SrS2 (C2/c) was studied in HSE06, where its a-axis length equals 9.056 angstrom, its lattice parameter b equals 4.561 angstrom, its c-axis length equals 8.492 angstrom, its volumetric mass density equals 3.269 g cm⁻³, its average nearest-neighbor distance equals 2.410 angstrom and its conventional-cell β equals 118.5 degrees.
Within r2SCAN, the point defect N<sub>O</sub> (next to 2 V and 1 W) in WVO<sub>4</sub> (tungsten vanadium oxide) (I4<sub>1</sub>md, No. 109) (12.5% N) is found to have an a-axis length of 6.627 angstrom, a c-axis length of 5.707 angstrom, an average nearest-neighbor distance at the 3-coordinate dopant site of 1.868 angstrom and a change in cell volume per atom of 0.460 %.
Within r2SCAN, KH<sub>4</sub>MnO<sub>2</sub>Cl<sub>3</sub> (P-1, No. 2) is found to have an a-axis length of 6.392 angstrom, a lattice parameter b of 6.898 angstrom and a c-axis length of 9.260 angstrom.
Within HSE06, the point defect Au<sub>Al</sub> (6-fold site) in brownmillerite C2A (1 in 8) is found to have an a-axis length of 14.54 angstrom, a lattice parameter b of 5.478 angstrom, a c-axis length of 5.278 angstrom, an average nearest-neighbor distance at the 6-coordinate dopant site of 2.220 angstrom and a change in cell volume per atom of 3.526 %.
CsNO<sub>2</sub> (caesium nitrite) (P3<sub>1</sub>21, No. 152) was studied in r2SCAN, where its a-axis length equals 5.934 angstrom and its c-axis length equals 7.898 angstrom. Experiment gives it a = 5.867, c = 7.83 Å (neutron powder diffraction).
Zr<sub>6</sub>Bi<sub>2</sub>As (zirconium bismuth arsenide) (P31m, No. 157) was studied in r2SCAN, where its a-axis length equals 7.747 angstrom and its c-axis length equals 3.905 angstrom.
The point defect P<sub>C</sub> in Nb<sub>4</sub>ZnAlC<sub>2</sub> (niobium zinc aluminum carbide) (P-6m2, No. 187) (1 in 8) was studied in r2SCAN, where its a-axis length equals 3.170 angstrom, its c-axis length equals 13.74 angstrom, its average nearest-neighbor distance at the 6-coordinate dopant site equals 2.329 angstrom and its change in cell volume per atom equals 2.438 %.
Within r2SCAN, In substituting for Zr in ScZrRh2 (Fm-3m) (1 in 8) is found to have an a-axis length of 6.492 angstrom, an average nearest-neighbor distance at the 8-coordinate dopant site of 2.859 angstrom and a change in cell volume per atom of -0.280 %.
W2NbTiN4 (Amm2) was studied in r2SCAN, where its a-axis length equals 2.882 angstrom, its lattice parameter b equals 5.642 angstrom and its c-axis length equals 9.990 angstrom.
Within r2SCAN, the point defect Sn<sub>Au</sub> in intermetallic TiAu<sub>4</sub> (C2/m, No. 12) (1 in 24) is found to have an a-axis length of 9.197 angstrom, a lattice parameter b of 4.087 angstrom, a c-axis length of 6.464 angstrom, an average nearest-neighbor distance at the 12-coordinate dopant site of 2.931 angstrom and a change in cell volume per atom of 1.226 %.
The point defect S<sub>Cl</sub> (site 2 of 2) in Na<sub>2</sub>AgPbCl<sub>6</sub> (sodium silver lead chloride) (R3, No. 146) (1 in 24) was studied in r2SCAN, where its a-axis length equals 6.908 angstrom, its c-axis length equals 18.79 angstrom, its average nearest-neighbor distance at the 4-coordinate dopant site equals 2.696 angstrom and its change in cell volume per atom equals -0.381 %.
Within r2SCAN, CoPdO<sub>2</sub> delafossite is found to have an a-axis length of 2.830 angstrom, a c-axis length of 17.77 angstrom, a volumetric mass density of 7.977 g cm⁻³, an average nearest-neighbor distance of 1.922 angstrom and a mean Co–neighbor distance (6 nearest neighbors) of 1.897 angstrom. Experiment gives CoPdO2 (R-3m) a = 2.83, c = 17.73 Å (3R delafossite, 300 K).
Within r2SCAN, Sr<sub>2</sub>CoPtN (strontium cobalt platinum nitride) (P4/mmm, No. 123) is found to have an a-axis length of 5.356 angstrom and a c-axis length of 3.484 angstrom.
intermetallic V<sub>4</sub>Ru<sub>4</sub>Ir<sub>5</sub> (I4/m, No. 87) was studied in PBEsol, where its a-axis length equals 9.655 angstrom, its c-axis length equals 3.770 angstrom, its volumetric mass density equals 14.83 g cm⁻³, its average nearest-neighbor distance equals 2.624 angstrom and its shortest interatomic contact equals 2.615 angstrom.
Within r2SCAN, the point defect Si<sub>Ge</sub> in HfPtGe (hafnium platinum germanide) (Pnma, No. 62) (1 in 8) is found to have an a-axis length of 6.615 angstrom, a lattice parameter b of 3.948 angstrom, a c-axis length of 7.645 angstrom, an average nearest-neighbor distance at the 9-coordinate dopant site of 2.648 angstrom and a change in cell volume per atom of -0.526 %.
Y substituting for La in LaH2I (P-3m1) (5.56% Y) was studied in HSE06+D3, where its a-axis length equals 4.072 angstrom, its c-axis length equals 11.47 angstrom, its average nearest-neighbor distance at the 7-coordinate dopant site equals 2.360 angstrom and its change in cell volume per atom equals -1.065 %.